Simulation summary

Formula, Space group, System, Method, Remark, Atomic volume [Å³ per atom], experiment
CaZn3O4, Cm, -, GGA-PBEsol, -, 13, -
Mo2ZrN3, P-3m1, "biaxial ε_∥ = -1%, (0001) plane", GGA-PBE, -, 11, -
Cs2YAuCl6, Fm-3m, -, SevenNet-0 (machine-learned potential), -, 32, -
KSrCO3F, P-6m2, +4.5% uniaxial strain along [0001], DFT-LDA, -, 15, "unstrained KSrCO3F (P-6m2): volume = 16.07 Å³/atom (293 K, diffraction)"
LiNiNbO4, P4322, -, PBE+U, -, 11, -
Sb, P63/mmc, -, rSCAN, -, 27, volume = 25.11 Å³/atom (diffraction)
SnCl4, P2/c, +2.4% biaxial strain in the (001) plane, PBE+D3(BJ), -, 28, -
A15 Mo3Si, Pm-3n, -1% biaxial strain in the (110) plane, GGA-PBEsol, -, 14, unstrained Mo3Si (Pm-3n): volume = 14.61 Å³/atom (diffraction)
AlSc4N5, R-3m, -, GGA-PBE, -, 11, -
Co3NiCu3Zn, P-6m2, at 6 gigapascals, MACE-MPA-0 (machine-learned potential), -, 11, -
Bi2TiAlO6, P4/mmm, -, GGA-PBE, -, 12, -
ScInN2, R-3m, "biaxial ε_∥ = +1%, (10-10) plane", GGA-PBE, -, 12, -
K2LaAlTe4, C2/m, -, GGA-PBE, -, 36, -
MgAl2O4, Pnma, -, GGA-PBE, -, 9, MgAl2O4 (Fd-3m): volume = 9.45 Å³/atom (diffraction)
HfZr2TiN4, P2/m, "biaxial ε_∥ = +3.6%, (001) plane", r²SCAN, -, 12, -
AgCuS, Cmcm, "biaxial ε_∥ = -3.6%, (010) plane", GGA-PBE, -, 18, unstrained AgCuS (Cmcm): volume = 18.00 Å³/atom (diffraction)
ScInO3, R3c, "biaxial ε_∥ = -1%, (10-10) plane", RPBE, -, 13, -
PbSn4Se5, I4/mmm, -, vdW-DF, -, 31, -
Mn3Fe3GaSi, R3m, +1.5% strain applied along the [0001] axis, MACE-MPA-0 (machine-learned potential), -, 12, -
Zr5AsPTe4, R3m, "biaxial ε_∥ = -1%, (0001) plane", PBE+D3(BJ), -, 23, -
CdSSe4, Pmn21, -0.8% strain applied along the [100] axis, r2SCAN+D3(BJ), -, 32, -
Pb2ZrSnO6, P4/mmm, -, DFT-LDA, -, 13, -
ScInYN3, P-3m1, -, MACE-MPA-0+D3(BJ) (machine-learned potential), -, 13, -
B1 GaP, -, -, PET-OMat-S (machine-learned potential), -, 17, GaP (F-43m): volume = 20.24 Å³/atom (diffraction)
Pt, -, -, MS2, -, 15, volume = 15.09 Å³/atom (diffraction)
Li3Al2As2, C2/m, -, GGA-PBEsol, -, 20, -
CdZn4Se5, I-4m2, -0.8% strain applied along the [110] axis, PET-OMat-S (machine-learned potential), -, 25, -
W2MoSi6, C222, -1% biaxial strain in the (010) plane, PET-OMAD-S (machine-learned potential), -, 13, -
WTiO4, Cmmm, +3.6% uniaxial strain along [100], CHGNet 0.3.0 (machine-learned potential), doubtful: it relaxed to a cell whose proportions differ from the given one's by over 8%, 12, -
Sr2SnZrO6, P4/mmm, at 12 gigapascals, rigid-ion Morse (force field), -, 13, -
LaNbO4, P-4m2, at 6 gigapascals, GGA-PBE, -, 12, LaNbO4 (C2/c) at ambient pressure: volume = 13.85 Å³/atom (diffraction)
Ruddlesden-Popper Sr2TiO4, I4/mmm, -, GGA-PBE, -, 14, volume = 13.58 Å³/atom (diffraction)